According to DFT (PBE), Sn2KSiP3 [Pmc21] has an atomic volume of 27 Å3/atom.
At the DFT (PBEsol) level, Ag shows an atomic volume of 17 Å3/atom. In the lab, it shows a volume of 16.87 Å³/atom (diffraction).
At the PET-OMat-S (machine-learned potential) level, ordered In0.75Al0.25N [C2/m] shows an atomic volume of 12 Å3/atom.
According to r2SCAN meta-GGA, YB6 [Pm-3m] has an atomic volume of 10 Å3/atom.
At the TPSS level, ordered Al0.25In0.75 [Pm-3m] shows an atomic volume of 24 Å3/atom.
According to DFT (PBEsol), MnCsP [P4/nmm] has an atomic volume of 29 Å3/atom. In experiments on it, the volume is 26.67 Å³/atom (diffraction).
At the PET-OMat-S (machine-learned potential) level, AlGaNAs [P3m1] shows an atomic volume of 17 Å3/atom.
At the optB88-vdW level, CaAs3 [C2/m] shows an atomic volume of 24 Å3/atom. As measured, CaAs3 (P-1) has a volume of 22.86 Å³/atom (diffraction).
At the PBE+D3 level, Ga3PAs2 [Imm2] shows an atomic volume of 23 Å3/atom.
At the PET-OMAD-S (machine-learned potential) level, CdO [Fm-3m] shows an atomic volume of 13 Å3/atom. Experimentally, it has a volume of 12.95 Å³/atom (diffraction).
At the DFT-LDA level, Y3C2Br [P-3m1] shows an atomic volume of 18 Å3/atom.
According to SevenNet-0 (machine-learned potential), zinc-blende HgTe has an atomic volume of 37 Å3/atom. Experiment gives it a volume of 34.01 Å³/atom (diffraction).
At the PBE+D3(BJ) level, ZnIn2Te2Se2 [Fmm2] shows an atomic volume of 31 Å3/atom.
According to SevenNet-l3i5 (machine-learned potential), ZrO2 [P42/nmc] has an atomic volume of 12 Å3/atom. In the lab, it shows a volume of 11.16 Å³/atom (diffraction).
According to optB86b-vdW, ordered Ga0.5Al0.5P0.5Sb0.5 [P2221] has an atomic volume of 25 Å3/atom.
At the rSCAN level, Si shows an atomic volume of 20 Å3/atom. Experiment gives Si (Fd-3m) a volume of 20.02 Å³/atom (300 K, diffraction).